DFT results

1. triclinic C₁₈H₁₂N₆NiS₄ in P1̄: rVV10 lowest optical phonon at the zone centre (negative if imaginary) 46.05 cm⁻¹
2. tetragonal MnMoAs in P4/nmm: EV93 density of states within about 0.4 eV of the Fermi level 0.656 states/eV per atom, largest spin moment on one atom 3.212 μB
3. triclinic C₂H₆N₁₀S₂ in P1̄, (001)-plane biaxial strain: -0.5%: rVV10 volume 10.6 Å³ per atom
4. fergusonite NbYO₄: r²SCAN (remark: doubtful) mean electron mass 1.64 electron masses
5. trigonal PbMg₂Cl₆ in P3̄1m, (0001)-plane biaxial strain: -1.5%: TM (remark: doubtful) hole mass (harmonic mean over directions) 1.392 m_e
6. tetragonal HfCs₂Br₅I in I4mm, (110)-plane biaxial strain: +2%: HSE strain normal to the (110) plane -1.840 %
7. cubic MnCrTa₂ in Fm3̄m: r²SCAN elastic constant C44 74.97 GPa, Poisson's ratio (Hill average) 0.319, longitudinal speed of sound in a polycrystal 5.266 km/s, transverse speed of sound in a polycrystal 2.713 km/s, elastic Debye temperature 372.0 K
8. tetragonal AlNi₇ in I4/mmm: SevenNet-l3i5 (machine-learned potential) volume 11.0 Å³ per atom
9. cubic Li₉NTe₃ in Pm3̄m: WC hole mass (harmonic mean over directions) 0.493 m_e
10. C6H11NO2 in P-1, +1.5% uniaxial strain along [010], other dimensions held: r2SCANh (remark: doubtful: a label or description may not fit the structure that was computed) calculated smallest direct gap 6.268 eV
11. monoclinic Sn₃TiS₆Se₂ in C2: HSE calculated smallest direct gap 0.949 eV
12. trigonal Rh₂BaO₆ in P3̄1m: r²SCAN energy of formation -1.36 eV per atom
13. ThSeF2 in Pmmn: GGA-PBEsol volume 16.9 Å³ per atom
14. MgC2 in P42/mnm, +3% biaxial strain in the (100) plane: HLE17 calculated band gap 3.66 eV
15. Ge₂Bi₂Se₅, two-dimensional structure, in-plane ε_xx = ε_yy = -0.5%: sX-LDA calculated smallest direct gap 1.023 eV
16. monoclinic RuSi in P2₁/c, in the FeSi lattice: SOGGA density of states within about 0.2 eV of the Fermi level 0.407 states/eV per atom
17. rhombohedral BiFeO3 in R3c: HSE calculated band gap 3.21 eV
18. trigonal GaAlNBi in P3m1: LAK (remark: doubtful) mean Fermi velocity 8.886 10⁵ m/s
19. ZnV2O4 in R3m, spins alternating (11-20) planes: GGA-PBEsol calculated band gap 0.00 eV
20. monoclinic HSbSe₂ in C2/m: DFT-LDA mean electron mass 0.26 electron masses
21. YNiAl4Si2 in R-3m: r2SCAN+rVV10 volume 18.0 Å³ per atom
22. tetragonal CdAgSbS₄ in I4̄: GGA-PBEsol mean electron mass 0.22 electron masses
23. triclinic Mg₂Cd₈SeSTe₈ in P1, P = 1.5 GPa: r²SCAN volume 32.0 Å³ per atom
24. triclinic C₁₃H₁₆Ru in P1̄: PET-OMAD-S+D3(BJ) (machine-learned potential) (remark: without LO-TO splitting) top optical phonon 3239 cm⁻¹
25. tetragonal MnCsSb in P4/nmm: r2SCAN+rVV10 (remark: doubtful: it includes the strain energy of another functional's geometry) energy of formation -0.51 eV per atom
26. 6H hexagonal perovskite Ta₂SrBa₃O₉: HSE lattice constant a 6.076 Å, lattice constant c 15.54 Å, density 6.720 g/cm³, mean distance to the nearest neighbour 2.138 Å, shortest distance from O to its first shell of neighbours 1.893 Å, longest distance from O to its first shell of neighbours 2.135 Å [observed: a = 6.078, c = 15.336 Å (diffraction)]
27. stannite-type ZnCu₂SiS₄, (110)-plane biaxial strain: -1.6%: r²SCAN strain normal to the (110) plane 1.301 %
28. rhombohedral SrCs₂S₂O₈ in R3̄m: MS0 (remark: doubtful) hole mass (harmonic mean over directions) 7.683 m_e
29. rhombohedral Mn₂S₃ in R3̄c, P = 3 GPa: MACE-MPA-0 (machine-learned potential) volume 15.0 Å³ per atom
30. trigonal OsBaGeO₆ in P3̄1c: r²SCAN (remark: doubtful: the gap is so narrow that the bands may be inverted) mean electron mass 1.96 electron masses
31. monoclinic Sc₆TeS₄ in C2/m: MACE-MPA-0 (machine-learned potential) volume 19.8 Å³ per atom
32. monoclinic AuPTe₂ in Pm: PBEsol+D3(BJ) (remark: doubtful: it includes the strain energy of another functional's geometry) energy of formation 0.26 eV per atom